Computed values

- ordered SnS0.5Se0.25Te0.25 [Pm]: rev-vdW-DF2 mean distance between the Sn site and its first-shell neighbors 2.773 Å
- hexagonal Sb2Ge2Te5: rev-vdW-DF2 D_calc 6.291 g cm⁻³, nearest-neighbor distance averaged over all atoms 3.003 Å, unit-cell edge length a 4.276 Å, c-axis lattice parameter 17.12 Å, average Sb-site bond length (6 nearest neighbors) 3.103 Å [measured: density 6.441 g/cm³ (trigonal, X-ray density), a = 4.225, c = 17.239 Å (hexagonal)]
- La3AlGe [Pm-3m]: GGA-PBE (remark: without LO-TO splitting) highest phonon wavenumber at q = 0 (without LO–TO splitting) 201 1/cm
- In5AlP6 [P-4m2]: vdW-DF (remark: doubtful: the result may owe much to the strain of another method's geometry) directional harmonic mean hole mass ⟨1/m_h*⟩⁻¹ 0.198 m_e
- ordered ZnSe0.5Te0.5 [Pmn2_1], Pm order with 50% unlike pairs: PET-OMat-S (machine-learned potential) energy difference ΔE with respect to the P3m1 ordered configuration -6.524 meV per atom
- ordered HgGaS0.5Se1.5, 2D form: r²SCAN (remark: doubtful) work function φ 6.22 eV
- pyrite-type platinum diantimonide, +3% biaxial strain in the (001) plane, other dimensions held: r²SCAN nearest-neighbor distance averaged over all atoms 2.729 Å, shortest Pt–X distance (X in the first shell) 2.729 Å, distance from platinum to the furthest atom in its first coordination sphere 2.765 Å
- Er2Co3Ga4Al5 [Cmcm]: GGA-PBE unit-cell edge length a 12.73 Å, lattice parameter b 7.431 Å, c-axis lattice parameter 9.228 Å
- HfTi2NbN4 [P2/m]: AM05 DOS within ~0.2 eV of E_F 0.407 states/eV per atom
- PtNi7Si8 [Cm]: GGA-PBE atomic volume 12.6 Å³/atom
- Ge2SbGaTe5 [P3m1]: r2SCAN+rVV10 (remark: doubtful: it includes the strain energy of another functional's geometry) formation energy per atom -0.10 eV per atom
- cubic perovskite AlBiO3, at 5 GPa: r2SCAN+SOC electron effective mass 0.22 m_e
- MoSSe [P3m1], +3% biaxial strain in the (0001) plane: HSE06@PBE calculated energy gap 0.62 eV [measured: MoSSe (P3m1): optical gap 1.68 eV (film, 1 layer, photoluminescence)]
- CrAsSe4, sheet, -3% biaxial strain in its plane: HSEsol (remark: doubtful: the k-mesh, or the interpolation on it, may be too coarse) magnetic moment 0.43 μ_B/atom
- Re2O4Cl5 [P1]: rev-vdW-DF2 magnetic moment 0.09 μ_B/atom
- Au3In2Sn [C2/m]: WC (remark: doubtful: it relaxed to a cell whose proportions differ from the given one's by over 8%) DOS within ~0.2 eV of E_F 0.329 states/eV per atom